Simulation summary

- cubic Sr₄Fe₃ReO₁₂ (Im3̄m): r2SCAN+U magnetic moment 0.0 μB/atom
- bridgmanite (MgSiO₃): r2SCAN meta-GGA bulk modulus 257 GPa [experiment: bulk modulus 251 GPa (orthorhombic distorted perovskite, single crystal, 300 K, single-crystal XRD in DAC)]
- tetragonal NiGa₅ (I4/mcm): r2SCAN meta-GGA width of hyperbolic range 0.00 eV, mean interband ε2 from 800 to 2500 nm 61
- C32H34N4O2 (P-1): HSE06 hybrid DFT theoretical band gap 1.9 eV
- triclinic CuC₄N₁₀H₁₀Cl₂ (P1̄): HSE06 hybrid DFT sizes of the largest moments within atomic spheres (Cu) 0.69 μB
- tetragonal La₂AgO₄ (I4/mmm): r2SCAN meta-GGA plasma frequency 3.39 eV, rms Fermi velocity 9.25 ×10⁵ m/s, resistivity times mean free path 39.5 ×10⁻¹⁶ Ω m², lowest plasma frequency 0.05 eV, highest plasma frequency 4.15 eV, resistivity times mean free path along best axis 26.3 ×10⁻¹⁶ Ω m²
- monoclinic Fe₅Ge₂ (C2/m): r2SCAN meta-GGA mean Bader basin volume (Fe) 11.5 Å³, mean Bader basin volume (Ge) 15.0 Å³
- tetragonal FeIr₄Zn₂Ge (P4/mmm): r2SCAN meta-GGA (remark: metallic, and in good metals electrons carry most of the heat) bulk over shear modulus 2.41, longitudinal sound speed 4.96 km/s, transverse sound speed 2.56 km/s, mean sound speed 2.87 km/s, Debye temperature 358 K, minimum lattice thermal conductivity 0.99 W/(m K)
- trigonal Cs₃GdV₂O₈ (P3̄m1): HSE06 hybrid DFT theoretical band gap 4.9 eV
- Ra2PtH6 (Cmce): r2SCAN meta-GGA r2SCAN gap without the coupling 2.41 eV
- tetragonal BaGd₂Mn₂O₇ (P4₂/mnm): r2SCAN+U volume 13 Å³/atom [experiment: volume 13.17 Å³/atom (diffraction)]
- tetragonal Y₂In₂Al (P4/mbm): r2SCAN meta-GGA volume 25 Å³/atom
- orthorhombic As₂S₅ (Fdd2): r2SCAN+rVV10 elastic constant (C11) 15.7 GPa, elastic constant (C12) 3.2 GPa, elastic constant (C13) 5.9 GPa, elastic constant (C22) 56.8 GPa, elastic constant (C23) 3.6 GPa, elastic constant (C33) 14.0 GPa
- rhombohedral NdMo₆S₈ (R3̄): r2SCAN meta-GGA bulk modulus 92 GPa
- tetragonal Ti₂MnRu (P4/mmm): r2SCAN meta-GGA magnetisation 0.14 T, spin polarisation at Fermi level -69 %
- Sr3VBr8 (C222): r2SCAN+U+rVV10 shifted to the HSE06 gap refractive index at long wavelengths 1.71, electronic permittivity 2.91, refractive index at 589 nm 1.73, birefringence at long wavelengths 0.018, birefringence at 589 nm 0.020, Abbe number 37